Computed values

crystal	symmetry	case	functional	calculated smallest direct gap [eV]	experimental value
In4AlP5	I-4	(100) surface, 9.3 Å film	PBE+D3(BJ)	1.147	Al0.2In0.8P (P63mc): band gap = 1.8 eV (nanostructure, 300 K, broad cathodoluminescence peak assigned to the shell)